Computed values

r²SCAN gives V6AlZn (Amm2) a ΔH_f of -0.10 eV atom⁻¹.
HSE03 gives Cd4LaY (F-43m) a lowest q = 0 optical phonon frequency ν_opt (minus sign if imaginary) of 59.33 cm^-1.
HSE predicts that chalcopyrite CuGaSe2 (uniaxial strain ∥ [100]: -0.8%) has a cell length c of 11.14 Å, a volumetric mass density of 5.466 g/cm^3, an average distance from each atom to its closest neighbor of 2.429 Å, a distance from selenium to the closest atom in its first coordination shell of 2.427 Å, a maximum first-shell Se–neighbour separation r_max of 2.434 Å and a ⟨ε_⊥⟩ of 0.293 %. As measured, unstrained CuGaSe2 (chalcopyrite, I-42d) has a = 5.618, c = 11.01 Å (298 K) and a density of 5.57 g/cm³ (X-ray density, X-ray diffraction).
GGA-PBEsol predicts that BaCa2Mg (P4/mmm) has a compression modulus of 16 GPa.
HSE gives ordered Sn0.4Si0.6 (C2/m) a ΔH_f of 0.12 eV atom⁻¹.
PET-OMAD-S (machine-learned potential) predicts that Rh2IrAl3 (P4/mmm) has a volume per atom of 13.2 A^3/atom.
r²SCAN predicts that InScAl6N8 (P3m1) (remark: without LO-TO splitting) has a highest Γ-point phonon frequency of 864 cm^-1.
HSE predicts that WRu3N4 (Pmm2) has an electronic density of states near the Fermi level (within about 0.2 eV) of 0.436 states/eV per atom.
r²SCAN gives K2AcYSe4 (P2/m) a hole conductivity effective mass (directional harmonic mean) of 0.571 m_0.
rev-vdW-DF2 predicts that MoWTi2Si2Ge6 (C2) has a ΔH_f of -0.25 eV atom⁻¹.
GGA-PBEsol gives Cs3RbAu2P2 (Pm) (remark: doubtful) an average electronic part of the relative permittivity of 7.376 and a static refractive index n(0) averaged over directions of 2.716.
GGA-PBEsol predicts that Sb2SO6 (C2/c) (-0.75% (010) biaxial strain) (remark: without LO-TO splitting) has a highest Γ-point phonon frequency of 1122 cm^-1.
rVV10 gives AgMg2BO4 (I-42m) a hole conductivity effective mass (directional harmonic mean) of 1.360 m_0.
PET-OMAD-S (machine-learned potential) gives Ga4B3As7 (R3m) a compression modulus of 84 GPa.
rev-vdW-DF2 gives CsRb2LuI6 (R3) a ΔH_f of -1.76 eV atom⁻¹.
r²SCAN gives InNbO4 (Cmcm) a Debye temperature (elastic) of 362.1 K.
GGA-PBEsol predicts that Mg3Au2Ag (P4/mmm) has an ab-plane ρ × λ of 9.504 10⁻¹⁶ Ω m², a ρλ along the c-axis of 10.36 10⁻¹⁶ Ω m², a Poisson's ratio (Hill) of 0.323, a longitudinal sound velocity v_l (polycrystalline) of 3.778 km/s, a polycrystalline shear wave velocity of 1.932 km/s and a Debye temperature (elastic) of 248.7 K.
PBEsol+U gives MgNiO2 (Pmmm) (-3% uniaxial strain along [001]) a maximum site-projected spin moment of 1.708 μB.
PET-OMAD-S (machine-learned potential) predicts that Al6PAs4Sb (Pmm2) (remark: without LO-TO splitting) has a highest Γ-point phonon frequency of 420 cm^-1.
SOGGA11 predicts that Ba2SrLa3N3O3 (Cm) (remark: doubtful: it includes the strain energy of another functional's geometry) has a mixing energy relative to BaLaNO and SrLaNO in the R3m structure of 1.113 meV/atom.
PET-OMat-S (machine-learned potential) gives LiCaAs (P63/mmc) a volume per atom of 20.9 A^3/atom.
DFT-LDA predicts that MgCd2S3 (Immm) has a calculated energy gap of 0.41 eV.
HSE06+D3 gives Bi4As2Se3 (P-3m1) (uniaxial strain ∥ [1-100]: -3%) a calculated energy gap of 0.70 eV.
r²SCAN predicts that Y2MoO6 (I-42m) has a ΔH_f of -3.14 eV atom⁻¹.
r²SCAN predicts that KCsMg2P2 (P4mm) has a lowest q = 0 optical phonon frequency ν_opt (minus sign if imaginary) of 72.12 cm^-1, an isotropic average of the lattice thermal conductivity tensor at 300 K of 3.068 W/(m K), a lattice thermal conductivity κ_⊥ (normal to c) at 300 K of 4.216 W/(m K), a lattice thermal conductivity κ_L along c at 300 K of 0.771 W/(m K) and an isotropic average of the lattice thermal conductivity tensor at 300 K in the absence of isotopic disorder of 3.096 W/(m K).
HISS predicts that Cu3Ir4Sn2 (P-3m1) has a volume per atom of 14.4 A^3/atom.
r2SCAN+SOC predicts that In3P2Sb (Imm2) (remark: doubtful: it includes the strain energy of another functional's geometry) has a ΔH_f of -0.30 eV atom⁻¹.
PET-MAD-S 1.6 (machine-learned potential) gives ordered Mg0.5Zn0.5Se (Pmc21) a compression modulus of 53 GPa.
PET-OMAD-S (machine-learned potential) predicts that ordered Hf0.25Zr0.75N (Pmmm) has a compression modulus of 247 GPa.
r2SCAN+rVV10 predicts that CuNiGe3O8 (Cm) (remark: doubtful) has an electron band mass of 5.03 m_0.
r²SCAN predicts that SrAl2Te4 (P4/nbm) has an average electronic part of the relative permittivity of 6.354 and a static refractive index n(0) averaged over directions of 2.521.
r2SCAN+D3(BJ)-ATM gives orthorhombic CaZrO3 (Pnma) a ΔH_f of -3.64 eV atom⁻¹. Measurements on it find a formation enthalpy of -1767 kJ/mol (298 K, Kubaschewski's thermochemical tables).